DFT results

Crystal  Symmetry  System  Functional  Remark  Result  expt.
ReMoO6  P4/mmm  +2% biaxial strain in the (001) plane  CHGNet 0.3.0 (machine-learned potential)  -  average volume per atom 14 Å^3/atom  -
cubic ZrO₂  -  -  r2SCAN meta-GGA  -  average volume per atom 11 Å^3/atom  volume 10.99 Å³/atom (diffraction)
Mo1 Pt1 S2 Te2  P3m1  -  PBE+D3(BJ)  -  calculated density 8.275 g/cm3; mean nearest-neighbour distance 2.524 Å; lattice parameter a 3.392 Å; cell length c 12.29 Å; ⟨d_NN⟩ (Pt site, 6-fold coordination) 2.584 Å  -
ordered TiS₁.₅Se₀.₅  P3m1  -  DFT (PBE)  doubtful: it includes the strain energy of another functional's geometry  ΔH_f -1.3 eV/atom  -
ordered Mg₀.₂₅Zn₀.₇₅O  Cm  at 7.5 GPa  DFT (PBEsol)  -  lattice parameter a 11.60 Å; unit-cell edge length b 3.209 Å; cell length c 5.521 Å; calculated density 5.228 g/cm3; mean nearest-neighbour distance 1.937 Å; smallest first-neighbour distance of zinc 1.937 Å  -
Pb2Zn2SSe3  Pm  -  DFT (PBEsol)  -  ΔH_f -0.5 eV/atom  -
Al1 B5 N4 P2  P3m1  -  PBE+D3(BJ)  doubtful  near-Fermi-level density of states (DOS, window half-width ≈ 0.4 eV) 0.119 states/eV per atom  -
ordered Sc₀.₅Al₀.₂₅Ga₀.₂₅N  Pmmm  -  PET-OMat-S (machine-learned potential)  -  average volume per atom 11 Å^3/atom  -
Pb1 Se1  -  nanosheet, +2% biaxial strain in its plane  DFT (PBEsol)  -  conduction band minimum below the vacuum level 3.4 eV  -
Se1 Te2 Zn3  C222₁  -  MACE-MPA-0 (machine-learned potential)  -  polycrystalline shear modulus in the Voigt-Reuss-Hill approximation 22.04 GPa; polycrystalline Young's modulus (Hill) 57.35 GPa; maximum phonon frequency at Γ (simulation cell) 200.7 1/cm; relative energy E_rel (reference: I-4m2 ordering) -8.425 meV/atom  -
ordered In₀.₅Ga₀.₂₅Al₀.₂₅N  Aem2  -  DFT-LDA  doubtful: it includes the strain energy of another functional's geometry  relative energy E_rel (reference: I-4 ordering) 9.111 meV/atom  -
ordered AlP₀.₆Sb₀.₄  R3m  -  SCAN  -  ΔH_f -0.4 eV/atom  -
ordered Ga₀.₂₅Al₀.₇₅Sb  R3m  -0.75% biaxial strain in the (0001) plane  PET-OMat-S (machine-learned potential)  -  average volume per atom 30 Å^3/atom  -
ordered AlIn₀.₅Ga₀.₅O₃  R3  at 4 GPa  LAK  doubtful: the cell isn't fully relaxed  hole effective mass m_h* harmonically averaged over directions 1.948 mₑ  -
ZrTiO4  I41/amd  +1.5% biaxial strain in the (100) plane, other dimensions held  DFT-LDA  -  hole effective mass m_h* harmonically averaged over directions 2.977 mₑ  -
Al1 As3 Ga2  Cc  -  GFN1-xTB (tight binding)  -  bulk modulus B_0 59 GPa  -
Co1 S2  Pa-3  -  DFT (PBEsol)  -  calculated density 5.207 g/cm3; lattice parameter a 5.394 Å; ⟨d_NN⟩ (S site, 3-fold coordination) 2.233 Å  density 4.8213 g/cm³ (cattierite, X-ray density), a = 5.534 Å (pyrite)
Br1 Cd1 I1  P4/nmm  on the lattice of PbIBr  WC  doubtful  near-Fermi-level density of states (DOS, window half-width ≈ 0.2 eV) 0.186 states/eV per atom  -
ordered AgCl₀.₅I₀.₅  R-3m  -  DFT (PBE)  -  ΔH_f -0.3 eV/atom  -
Mg1 O4 Sn3  P4mm  -  SCAN  -  conduction-band effective mass 0.48 mₑ  -
N5 Nb1 Ti4  I4/m  +1.5% biaxial strain in the (001) plane  DFT (PBE)  -  average volume per atom 10 Å^3/atom  -
D023 HfAl3  I4/mmm  +1% biaxial strain in the (110) plane  DFT (PBE)  -  near-Fermi-level density of states (DOS, window half-width ≈ 0.2 eV) 0.282 states/eV per atom; E_strain 2.695 meV/atom; mean biaxial stress (tension positive) 2.455 GPa  -
GdCuInO4  I4mm  -  LAK  -  net magnetization 1.0 Bohr magnetons per atom  -
HfMoTe4  -  sheet, -0.8% biaxial strain in its plane  LAK  -  work function 5.2 eV  -
H2 Hf2 Pd1  I4/mmm  +3% biaxial strain in the (001) plane  DFT (PBE)  -  out-of-plane strain normal to (001) -4.521 %  -
rhombohedral CsGeCl₃  R3m  -1.5% biaxial strain in the (0001) plane  DFT (PBE)  without LO-TO splitting  ω_max(Γ) 225 1/cm  unstrained CsGeCl3 (R3m): highest zone-centre phonon 237 cm⁻¹ (powder, unpolarised Raman)
β-SnTe  -  -  AM05  -  bulk modulus B_0 45 GPa  bulk modulus 45.7 GPa (cubic, single crystal, 80 K, from single-crystal elastic constants)
Co1 Ru11  Pmm2  -  SevenNet-0 (machine-learned potential)  -  min. optical phonon freq. at Γ (imag. as negative) -95.67 1/cm  -
C2 Mo1 Si1  P-4m2  -  DFT (PBE)  -  average volume per atom 12 Å^3/atom  -
Mg1 Pb1 S2  R3m  -  rev-vdW-DF2  -  average volume per atom 28 Å^3/atom  -
Al2 N4 Sc1 Y1  Fmmm  -  DFT (PBEsol)  -  ΔH_f -1.5 eV/atom  -
HfWO5  Cm  +0.5% biaxial strain in the (100) plane  PET-OMAD-S (machine-learned potential)  -  average volume per atom 14 Å^3/atom  -